Calculated properties

Compound & Symmetry & Method & Result & lab value \\
\hline
bcc W & - & r²SCAN & elastic constant C44 152.1 GPa; Poisson's ratio (Hill average) 0.285; longitudinal speed of sound in a polycrystal 5.287 km/s; transverse speed of sound in a polycrystal 2.897 km/s; elastic Debye temperature 381.9 K & C44 160.7 GPa (single crystal, 298 K), Poisson's ratio 0.281 (295 K, from ultrasonic elastic constants), longitudinal speed of sound 5.41 km/s (bulk (plate) velocity, drawn), transverse speed of sound 2887 m/s (293 K, annealed), Debye temperature 315 K (average value) \\
Zr$_{6}$CN$_{3}$ & R3 & PET-MAD-S 1.6 (machine-learned potential) & elastic constant C44 112.5 GPa; Poisson's ratio (Hill average) 0.226; longitudinal speed of sound in a polycrystal 6.933 km/s; transverse speed of sound in a polycrystal 4.124 km/s; elastic Debye temperature 554.8 K & - \\
MoRu$_{2}$Co$_{3}$ & P3m1 & MACE-MPA-0 (machine-learned potential) & elastic constant C44 83.19 GPa & - \\
B2 AlNi & - & PBEsol & elastic constant C44 129.1 GPa; Poisson's ratio (Hill average) 0.305; longitudinal speed of sound in a polycrystal 6.769 km/s; transverse speed of sound in a polycrystal 3.586 km/s; elastic Debye temperature 525.3 K & C44 116.8 GPa (single crystal), Poisson's ratio 0.313 (298 K) \\